Calculated properties

PET-OMat-S (machine-learned potential) predicts that TiVSi4 in Amm2 has a GH of 83.52 GPa, a Young's modulus E in the Hill approximation of 209.5 GPa, a Voigt-Reuss-Hill Poisson ratio ν_VRH of 0.254, a longitudinal acoustic velocity (polycrystalline average) of 7.717 km/s, a shear sound speed (polycrystalline) of 4.430 km/s and a ΘD (elastic) of 611.8 K.
MACE-MPA-0 (machine-learned potential) gives Co3Ni2Si10 in I4/mmm a GH of 67.64 GPa, a Young's modulus E in the Hill approximation of 181.4 GPa, an elastic stiffness constant C11 of 298.0 GPa, an elastic stiffness constant C12 of 108.1 GPa, an elastic stiffness constant C13 of 165.1 GPa and an elastic stiffness constant C33 of 242.4 GPa.
CHGNet 0.3.0 (machine-learned potential) predicts that otavite (CdCO3) has a GH of 21.91 GPa, a Young's modulus E in the Hill approximation of 60.29 GPa, an elastic stiffness constant C11 of 138.8 GPa, an elastic stiffness constant C12 of 85.16 GPa, an elastic stiffness constant C13 of 67.29 GPa and an elastic stiffness constant C33 of 74.42 GPa.
PET-OMAD-S (machine-learned potential) gives NaCl-type SnS a GH of 25.14 GPa, a Young's modulus E in the Hill approximation of 66.43 GPa, an elastic stiffness constant C11 of 150.2 GPa, an elastic stiffness constant C12 of 17.84 GPa, an elastic stiffness constant C44 of 11.36 GPa and a Voigt-Reuss-Hill Poisson ratio ν_VRH of 0.321. In the lab, SnS (Pnma) shows a shear modulus of 14.5 GPa (ultrasonic pulse echo), a Young's modulus of 39.6 GPa (ultrasonic pulse echo) and a Poisson's ratio of 0.251 (polycrystal, 97% dense, ultrasonic longitudinal and transverse speeds).